PBEsol predicts that the tungsten titanium hafnium nitride W2Ti3Hf2N7 (space group R3m) has a formation energy per atom of -1.35 eV/atom.
r2SCAN predicts that intermetallic MgMnRu4Ga2 (space group P4/mmm) (P4/mmm ordering, 100% unlike pairs) has a net magnetization of 0.16 μ_B/atom.
LDA gives intermetallic Nb4AlSn (space group I422) a formation energy per atom of -0.05 eV/atom.
CHGNet 0.3.0 (machine-learned potential) gives TiCo3 (space group I4/mmm) an isotropic shear modulus μ (Hill approximation) of 34.51 GPa, a Young's modulus (Voigt–Reuss–Hill average) of 96.32 GPa, an elastic stiffness c11 of 170.5 GPa, an elastic stiffness c12 of 141.5 GPa, an elastic stiffness c13 of 146.5 GPa and an elastic stiffness c33 of 176.9 GPa.
MACE-MPA-0 (machine-learned potential) predicts that Ru2Ni (space group Pnma) has an isotropic shear modulus μ (Hill approximation) of 129.2 GPa, a Young's modulus (Voigt–Reuss–Hill average) of 333.2 GPa, a Hill-averaged Poisson ratio of 0.289, a longitudinal wave velocity of the polycrystalline aggregate of 6.272 km/s, a transverse acoustic velocity v_T in polycrystalline form of 3.416 km/s and an elastic-constant Debye temperature T_D of 482.0 K.
MVS gives SrO2 (space group I4/mmm) (at 12 GPa) a calculated minimum direct energy gap of 3.293 eV.
HSE06 predicts that Rh3CoAs4S4 (space group R3) has a formation energy per atom of -0.76 eV/atom.
r2SCAN predicts that rock-salt KBr (space group Fm-3m) (+3% uniaxial strain along [111], other dimensions held) has a strain energy per atom of 1.380 meV atom⁻¹ and a uniaxial tensile stress (negative in compression) of 0.686 GPa.
r²SCAN+rVV10 predicts that intermetallic Mn3Ir (space group P63/mmc) has an average DOS within approximately ±0.2 eV of the Fermi level of 1.031 states/eV per atom.
HLE17 predicts that Fr3HBr2 (space group P-3m1) has a m_e* of 0.55 mₑ.
HSE06 predicts that the lead tin oxide PbSnO3 (space group C2/m) has a calculated minimum direct energy gap of 3.143 eV. Measurements on PbSnO3 (Fd-3m) find a band gap of 2.8 eV (powder, UV-vis diffuse reflectance).
HSE06 predicts that a sheet of Hf3TiS8 (-1.5% biaxial strain in its plane) has an EA of 5.31 eV.
r²SCAN+D3(BJ) predicts that C18H8B2N4O4 (space group P-1) has a calculated minimum direct energy gap of 0.866 eV.
PBEsol predicts that the tin cadmium sulfide SnCdS2 (space group P-3m1) has a density of 5.537 g/cm3, a mean NN distance of 2.770 Å, a lattice constant a of 3.896 Å, a cell length c of 6.734 Å and a Cd-site bond length averaged over the 12 nearest neighbours of 3.224 Å.
r2SCAN predicts that wurtzite-derived Mg2PN3 (+0.75% axial strain in the [001] direction) has an E_onset (α = 10 μm⁻¹) of 5.672 eV, a R(589 nm) of 11.52 %, a real refractive index (589 nm) of 2.027, a k (589 nm) of 0.000, a real refractive index (193 nm) of 2.712 and a k (193 nm) of 0.501.
optPBE-vdW gives PbRbIBr2 (space group Cmc21) a m_e* of 0.49 mₑ.